Computed values

crystal & symmetry & system & theory & remark & result & observed \\
\hline
maslovite (PtBiTe) & - & (001)-oriented surface, film 10.1 angstroms in thickness & optB88-vdW & doubtful: it includes the strain energy of another functional's geometry & specific surface energy 0.58 J/m^2 & - \\
LaPt2Si & R-3m & neutral La vacancy, 32-atom cell, from the pure elements & PET-OMAD-S (machine-learned potential) & - & formation energy 4.20 eV & - \\
CoFe & R-3m & neutral Fe vacancy, 32-atom cell, Fe-rich & MACE-MPA-0 (machine-learned potential) & - & formation energy 1.56 eV & - \\
In$_{2}$GaP$_{2}$Sb & P3m1 & (11$\bar{2}$0)-oriented surface, film 8.5 angstroms in thickness & PBEsol & - & calculated E$_{g}$ (direct) 0.952 eV & - \\
ordered Zr$_{0.5}$Ti$_{0.5}$N & Pmmn & (010)-oriented surface, film 4.4 angstroms in thickness & PBEsol & - & calculated band-gap energy 0.00 eV & - \\
SrAg$_{4}$Sb$_{2}$ & R$\bar{3}$m & (10$\bar{1}$0)-oriented surface, film 6.8 angstroms in thickness & r2SCAN & - & vacuum work function 4.26 eV & - \\
LiFe6Si4 & R-3m & - & PET-OMat-S (machine-learned potential) & - & formation enthalpy -0.34 eV/atom & - \\
Zr$_{2}$VCoH$_{6}$ & Amm2 & hafnium replacing zirconium ($\mathrm{Hf_{Zr}}$) (site 2 of 2), 1 in every 6 substituted & PBE & - & DOS near E$_{F}$ (about ±0.4 eV) 0.433 states/eV per atom; spin polarization near E$_{F}$ -11.34 %; cell spin magnetic moment 3.464 μB; maximum spin magnetic moment on a single atom 0.630 μB & - \\
zincblende GaP & F$\bar{4}$3m & neutral missing phosphorus atom ($\mathrm{v_{P}}$), periodic cell with 32 atoms & AM05 & doubtful & cell spin magnetic moment 0.332 μB; maximum spin magnetic moment on a single atom 0.026 μB & - \\
PbCdHgSeTe2 & Cm & - & PBEsol & - & formation enthalpy -0.28 eV/atom & - \\
chalcopyrite MgSiAs2 & I-42d & (110) surface, 12.6 Å film & PBE+D3 & - & calculated band-gap energy 0.97 eV & bulk MgSiAs2 (I-42d): optical gap = 1.83 eV (at an unstated temperature) \\
hcp Zn & - & (0001)-oriented surface, film 10.2 angstroms in thickness & PBE & - & vacuum work function 4.22 eV & work function = 4.26 eV ((0001) face, photoelectric) \\
NbWMo & P3m1 & - & PBEsol & - & unit-cell edge length a 4.488 angstrom; lattice parameter c 2.763 angstrom & - \\
ordered CdSe$_{0.5}$S$_{0.5}$ & Pmn2$_{1}$ & (100)-oriented surface, film 6.4 angstroms in thickness & revTPSS & - & ionization potential 5.77 eV & - \\
Re$_{3}$Te$_{2}$Se$_{2}$Br & P$\bar{1}$ & - & PBE & - & harmonic mean of the directional hole effective masses 0.511 mₑ & - \\
hcp Ir & P6$_{3}$/mmc & (10$\bar{1}$0)-oriented surface, film 9.4 angstroms in thickness & MEAM (force field) & - & specific surface energy 2.86 J/m^2 & - \\
ordered GeBiIn$_{0.5}$Ga$_{0.5}$Se$_{4}$ & - & free-standing 2D crystal & PBE & - & average nearest-neighbour interatomic distance 2.709 angstrom; vertical height h between the lowest and highest atoms 10.20 angstrom; unit-cell edge length a 3.976 angstrom; b lattice parameter 7.076 angstrom; avg. distance from In to its 6 NNs 2.831 angstrom; avg. distance from Ga to its 6 NNs 2.794 angstrom & - \\
Ti$_{2}$VCN$_{2}$ & P3m1 & (11$\bar{2}$0)-oriented surface, film 7.4 angstroms in thickness & LDA & doubtful: it includes the strain energy of another functional's geometry & specific surface energy 3.38 J/m^2 & - \\
SbNbS$_{4}$ & P2/m & - & r2SCAN+D3(BJ)-ATM+SOC & - & DOS near E$_{F}$ (about ±0.2 eV) 0.188 states/eV per atom & - \\
Au & Fm-3m & - & PBE & - & V/N 17.9 A^3/atom & volume = 16.96 Å³/atom (diffraction) \\
In$_{3}$NP$_{2}$ & P3m1 & (11$\bar{2}$0)-oriented surface, film 7.9 angstroms in thickness & r2SCAN+rVV10 & doubtful: it includes the strain energy of another functional's geometry & specific surface energy 0.68 J/m^2 & - \\
HfZrN & Pmn2$_{1}$ & (100)-oriented surface, film 4.9 angstroms in thickness & PET-OMAD-S (machine-learned potential) & - & specific surface energy 2.27 J/m^2 & - \\
Pb3C2Ge & P3m1 & (11-20) surface, 6.0 Å film & PBE & - & average nearest-neighbour interatomic distance 2.130 angstrom; film thickness (nucleus to nucleus) 5.208 angstrom; minimum interatomic distance 1.275 angstrom & - \\
W4SSe7 & P3m1 & neutral Se vacancy (site 2 of 7), 36-atom cell & PBE+D3(BJ) & - & average outward relaxation of the first-neighbor shell around the defect -0.055 angstrom; greatest distance moved by any host atom 0.061 angstrom & - \\